First-principles data

[GGA-PBE] cubic Cr3Co2Si (Fd-3m): net spin moment = 0.64 μB per atom
[GGA-PBEsol] L10 NiFe (P4/mmm), pressure: 10 GPa: net spin moment = 1.53 μB per atom [expt.: Fe0.5Ni0.5 (alloy, Fm-3m) at ambient pressure: saturation moment per atom 1.56 μB (single crystal, 300 K, disordered, volume magnetization)]
[revPBE] Fe3NiN (Pm-3m): net spin moment = 1.65 μB per atom [expt.: saturation moment per atom 1.43 μB (powder)]
[DFT-LDA] tetragonal strontium iron niobate (P4/mmm): net spin moment = 0.36 μB per atom
[GGA-PBE] Re3Mn3In2C2 (P-4m2), -4.5% biaxial strain in the (001) plane, other dimensions held (remark: not the ground state): net spin moment = 0.54 μB per atom
[GGA-PBE] CsCl-type CoSi (Pm-3m): net spin moment = 0.27 μB per atom
[GGA-PBEsol] Ti3Mn3InAs (Amm2) (remark: doubtful): net spin moment = 0.58 μB per atom
[GGA-PBEsol] hexagonal nickel selenide (P63/mmc), same cell size and shape as NiS: net spin moment = 0.00 μB per atom
[LAK] monoclinic Sn2HfRuO6 (C2/m): net spin moment = 0.20 μB per atom
[r²SCAN] KLaNbRuO6 (F-43m), +3% uniaxial strain along [111], other dimensions held (remark: doubtful): net spin moment = 0.10 μB per atom
[r²SCAN] CsMnFeF6 (Imma): net spin moment = 0.00 μB per atom
[revTPSS] orthorhombic CoNiB (Fmmm), -3.6% equibiaxial strain in (100): net spin moment = 0.26 μB per atom